With mBEEF, we obtain for barium triselenide in C2/m a volume per atom of 30.3 A^3/atom. In the lab, BaSe3 (P-421m) shows a volume of 28.15 Å³/atom (diffraction).
With PET-OMat-S (machine-learned potential), we obtain for AuAlS2 in I4/mcm a volume per atom of 19.8 A^3/atom.
Calculations on Cs2KMoF6 in Fm-3m with Hartree-Fock yield a volume per atom of 21.2 A^3/atom.
With DFT-r2SCAN, we obtain for Sr4SeS5 in Cm a volume per atom of 26.4 A^3/atom.
Calculations on SrAuAs in Cmcm with DFT-PBEsol yield a volume per atom of 24.0 A^3/atom.
Calculations on Nb3Rh in Pm-3n (uniaxial [110] strain of -0.5%) with r²SCAN+SOC yield a volume per atom of 17.0 A^3/atom. When unstrained Nb3Rh (Pm-3n) is measured, the volume is 16.73 Å³/atom (diffraction).
Calculations on SrCaBi4O8 in Cm with DFT (LDA) yield a volume per atom of 16.2 A^3/atom.
With HISS, we obtain for Mn4S3Se in Cm (remark: not the ground state) a volume per atom of 23.8 A^3/atom.
Calculations on HfTaNb in Imma with DFT-r2SCAN yield a volume per atom of 19.8 A^3/atom.
Calculations on MgHfPt2 in Fm-3m with DFT-HSE06 yield a volume per atom of 16.9 A^3/atom.
Calculations on PdFe8 in I4/mmm with PET-OMat-S (machine-learned potential) yield a volume per atom of 12.2 A^3/atom.
With DFT-HSE06, we obtain for SrAg2GaIn in Imm2 a volume per atom of 24.2 A^3/atom.